DFT results

According to LDA, monoclinic PtRuNi2Si4 (space group Pm) (remark: doubtful: it includes the strain energy of another functional's geometry) has a formation energy per atom of -0.6 eV atom⁻¹.
At the PBEsol level, rhombohedral AlBiFe2O6 (space group R3) (lattice fixed to that of ScBiFe2O6) shows a DOS at the Fermi level of 0.582 states/eV per atom, a degree of spin polarisation around E_F of -100 % and a largest local magnetic moment (spin contribution) of 3.664 Bohr magnetons.
According to PBEsol, a sheet of Ga4SeS3 (-1.6% uniaxial strain in its plane, at right angles to a shortest lattice vector) (remark: doubtful) has an ionization potential (IP) of 6.2 eV.
Experiment gives TlPbI3 (Cmcm) a band gap of 2.17 eV (single crystal, UV-vis-IR absorption spectroscopy). At the HSEsol level, cubic TlPbI3 (space group Pm-3m) shows a calculated bandgap energy of 1.8 eV.
At the PBE level, zinc blende SnGe (-0.5% equibiaxial strain in (110)) shows a ρ of 5.314 g/cc, a mean NN distance of 2.685 Å, a distance from germanium to the closest atom in its first coordination shell of 2.685 Å, a longest Ge–neighbour distance in the first coordination sphere of 2.690 Å and a perpendicular strain ε_⊥ along the (110) normal of 0.318 %.
At the PBE level, Au7In3 (space group C2) shows a density of states N(E) averaged over approximately E_F ± 0.2 eV of 0.281 states/eV per atom.
At the PBEsol level, MoCrSb4 (space group P2/m) (-1% biaxial strain in the (001) plane) shows an a-axis lattice constant of 6.013 Å, a b lattice parameter of 3.188 Å, a lattice constant c of 6.949 Å, a ρ of 7.917 g/cc, a mean NN distance of 2.674 Å and a distance from chromium to the closest atom in its first coordination shell of 2.663 Å.
At the PBE level, trigonal MoSn2S3Se3 (space group P3m1) (pressure: 0.5 GPa) (remark: doubtful) shows a density of states N(E) averaged over approximately E_F ± 0.2 eV of 0.200 states/eV per atom.
At the r2SCAN+D3(BJ) level, AlB3N4 (space group C2/m) shows a mean atomic volume of 10 Å³/atom.
According to PBEsol, TlGaPAs (space group Pmm2) (+1% uniaxial strain along [001]) (remark: without LO-TO splitting) has a highest Γ-point phonon frequency of 310 cm-1.
At the PBE level, K2ClBr (space group R-3m) shows an a-axis lattice constant of 4.606 Å, a lattice constant c of 22.62 Å, a ρ of 2.320 g/cc, a mean NN distance of 3.235 Å, a distance from bromine to the closest atom in its first coordination shell of 3.311 Å and a longest Br–neighbour distance in the first coordination sphere of 3.311 Å.
According to PBE, cubic perovskite SrTaO3 (space group Pm-3m) (remark: doubtful) has a density of states N(E) averaged over approximately E_F ± 0.2 eV of 0.237 states/eV per atom.
At the PBEsol+D3(BJ) level, NaTl-type LiCd (space group Fd-3m) shows a lowest Γ-point phonon frequency excluding acoustic modes (imaginary reported as negative) of 135.9 cm-1.
According to WC, rhombohedral SbFeO3 (space group R3c) (remark: not the ground state; doubtful: it includes the strain energy of another functional's geometry) has a formation energy per atom of -1.2 eV atom⁻¹.
According to PBE, orthorhombic V2O5 (space group Cmmm) (lattice fixed to that of Ta2O5) has a density of states N(E) averaged over approximately E_F ± 0.2 eV of 0.326 states/eV per atom.
Experimentally, unstrained LiAg2In (Fm-3m) has a = 6.57 Å (290 K, X-ray powder diffraction). At the r2SCAN level, Heusler LiAg2In (space group Fm-3m) (+1% uniaxial strain parallel to [111]) shows an a-axis lattice constant of 6.583 Å, a ρ of 7.859 g/cc, a mean NN distance of 2.841 Å, a distance from lithium to the closest atom in its first coordination shell of 2.839 Å, a longest Li–neighbour distance in the first coordination sphere of 2.886 Å and a mean strain normal to the load axis of -0.223 %.
According to SevenNet-l3i5 (machine-learned potential), Sr2Nb2O7 (space group Cmc21) has a formation energy per atom of -2.9 eV atom⁻¹.
At the SevenNet-l3i5 (machine-learned potential) level, tetragonal Mg5S4Te (space group I4/m) shows an arithmetic mean of the Voigt and Reuss shear moduli of 37.43 GPa, a Hill Young's modulus E_H of 94.35 GPa, a c11 of 115.1 GPa, a c12 of 41.76 GPa, a c13 of 41.87 GPa and a c33 of 109.6 GPa.
At the PBEsol level, tetragonal SnGeSi6 (space group P-42m) shows a mean atomic volume of 22 Å³/atom.
At the mBJ level, calcite-type GaBO3 (space group R-3c) (+3% equibiaxial strain in (10-10), other strain components zero) (remark: doubtful) shows a m_h* (harmonic average over directions) of 2.041 m₀.
At the r2SCAN level, tetragonal Ba2TaSnO6 (space group P4/mmm) (remark: doubtful) shows a density of states N(E) averaged over approximately E_F ± 0.2 eV of 0.100 states/eV per atom.
According to r2SCAN, TaNbMoP3 (space group Amm2) (-2% uniaxial strain along [100]) has a mean atomic volume of 15 Å³/atom.
At the LDA level, monoclinic MoCrO5S (space group Pm) (-1% equibiaxial strain in (001)) (remark: doubtful: it relaxed to a cell whose proportions differ from the given one's by over 8%) shows an energy difference ΔE with respect to the unstrained lattice of 1.482 meV per atom and a mean biaxial stress (tension positive) of -1.575 GPa.
At the SevenNet-0 (machine-learned potential) level, monoclinic Sr2ZrNbO6 (space group C2/m) shows a bulk modulus B of 150 GPa.